{"compound": "Ti₂ZrSe₆", "space_group": "C2/m", "system": "(001) biaxial strain, ε = -2%", "method": "r2SCAN+D3(BJ)", "lattice parameter a [Å]": 15.90, "b lattice parameter [Å]": 3.558, "c-axis length [Å]": 7.749, "mass per unit volume [g cm⁻³]": 5.210, "mean distance to the closest neighbouring atom [Å]": 2.563, "shortest Se–X distance (X in the first shell) [Å]": 2.533}
{"compound": "SrKCO₃F", "space_group": "P6̄m2", "system": "under biaxial strain of -3% in the (0001) plane, other dimensions fixed", "method": "PET-OMAD-S (machine-learned potential)", "strain-induced change in total energy [meV per atom]": 12.29, "half-trace of the in-plane stress tensor (compression negative) [GPa]": -4.510}
{"compound": "AuPtCa₂", "space_group": "Amm2", "system": "-1.2% uniaxial deformation along [100]", "method": "r²SCAN", "d_max from Ca to its first coordination shell [Å]": 3.119, "mean ε_trans [%]": 0.512}
{"compound": "AlAg₇", "space_group": "Fmmm", "system": "applied [010]–[100] shear of +4.5%", "method": "r2SCAN+SOC", "DOS within ~0.2 eV of E_F [states/eV per atom]": 0.272, "strain-induced change in total energy [meV per atom]": 5.498, "stress in shear [GPa]": 2.334}
{"compound": "AlGa₂Ni₄Lu", "space_group": "R3̄m", "method": "HISS", "calculated band gap E_g [eV]": 0.00}
{"compound": "ScCd₂CuTe₄", "space_group": "I4̄2m", "method": "LDA", "calculated minimum direct band gap [eV]": 1.321}
{"compound": "SnZrSi₂O₈", "space_group": "I4̄", "system": "(001) biaxial strain, ε = -1.5%", "method": "HSE06", "calculated minimum direct band gap [eV]": 4.991, "median of the optical transition energies [eV]": 11.90}
{"compound": "BaCaAl4Se4Te4", "space_group": "C222", "system": "-0.75% uniaxial strain along [010]", "method": "EV93", "CBM effective mass [mₑ]": 0.46}
{"compound": "V₂ZrSnSe₈", "space_group": "P2/m", "system": "pressure: 1 GPa", "method": "rev-vdW-DF2", "net magnetic moment μ [μB/atom]": 0.18}
{"compound": "AuTa₃", "space_group": "Cmmm", "system": "pressure: 8 GPa", "method": "TPSS", "atomic volume [Å^3/atom]": 17.1, "experiment": "AuTa3 (Pm-3n) at ambient pressure: volume 17.78 Å³/atom (diffraction)"}
{"compound": "SiBi₄Te₇", "space_group": "P3̄m1", "method": "r2SCANh", "calculated minimum direct band gap [eV]": 1.102}
{"compound": "tetragonal CHN", "system": "pressure: 3 GPa", "method": "MACE-MPA-0+D3(BJ) (machine-learned potential)", "atomic volume [Å^3/atom]": 9.4}